{"formula": "2H-GaS", "xc": "vdW-DF-C09", "theoretical band gap [eV]": 1.44, "experiment": "band gap = 2.5 eV"}
{"formula": "Na2KSb", "sg": "Fm-3m, cubic", "xc": "B3PW91", "theoretical band gap [eV]": 1.94, "experiment": "band gap = 1.0 eV (cubic, AlCu2Mn type, p-type)"}
{"formula": "ScRbF2Br2", "sg": "P4/mmm, tetragonal", "xc": "DFT (r2SCAN)", "theoretical band gap [eV]": 3.95}
{"formula": "Mg6CdS7", "sg": "R3m, rhombohedral", "xc": "DFT (PBEsol)", "theoretical band gap [eV]": 2.28}
{"formula": "Ag2AuPt3Pd4La2", "sg": "Pm, monoclinic", "xc": "DFT (r2SCAN)", "theoretical band gap [eV]": 0.00}
{"formula": "CaP4", "sg": "P21/c, monoclinic", "xc": "HISS", "theoretical band gap [eV]": 1.38}
{"formula": "SnGaAu", "sg": "F-43m, cubic", "xc": "M06-SX", "theoretical band gap [eV]": 0.00}
{"formula": "Ag3CuNi", "sg": "Cm, monoclinic", "case": "pressurized to 4 GPa", "xc": "r2SCAN+rVV10", "theoretical band gap [eV]": 0.00}
{"formula": "CuWTiHf", "sg": "Imm2, orthorhombic", "xc": "AM05", "theoretical band gap [eV]": 0.00}
{"formula": "YGe2", "sg": "P21/m, monoclinic", "xc": "hybrid DFT (HSE06)", "theoretical band gap [eV]": 0.00, "experiment": "YGe2 (Cc (tetragonal), I41/amd): band gap = 0 eV (a metal, no gap)"}
{"formula": "wolframite-type TaGaO4", "sg": "P2/c, monoclinic", "case": "(001) plane strained biaxially by +2.4%", "xc": "GLLB-SC", "theoretical band gap [eV]": 6.00, "experiment": "unstrained TaGaO4 (P2/c): band gap = 4.61 eV (powder, diffuse reflectance)"}
{"formula": "AuPb", "sg": "P21/m", "xc": "hybrid DFT (HSE06)", "theoretical band gap [eV]": 0.00}
{"formula": "HgCd2SSe2", "sg": "P3m1, trigonal", "xc": "HISS+SOC", "theoretical band gap [eV]": 1.13}
{"formula": "AgAcOS", "sg": "P4/nmm, tetragonal", "xc": "hybrid DFT (HSE06)", "theoretical band gap [eV]": 2.18}
{"formula": "Hf3S", "sg": "R-3c, rhombohedral", "xc": "HSE12s+SOC", "theoretical band gap [eV]": 0.00}
{"formula": "Ir2Ti2Y", "sg": "Fmmm, orthorhombic", "xc": "optB88-vdW", "theoretical band gap [eV]": 0.00}